NiFe<sub>3</sub>Si [#198] was studied in r²SCAN, where its atomic volume equals 11.6 Å^3/atom.

AgLa<sub>2</sub>N [#63] was studied in r²SCANh, where its atomic volume equals 22.8 Å^3/atom.

AgY<sub>4</sub> [#87] was studied in r²SCAN, where its atomic volume equals 29.7 Å^3/atom.

Experimentally, CuGaO2 (R-3m) has a volume of 11.32 Å³/atom (diffraction). Within r²SCAN+rVV10, alpha-copper gallium oxide is found to have an atomic volume of 10.8 Å^3/atom.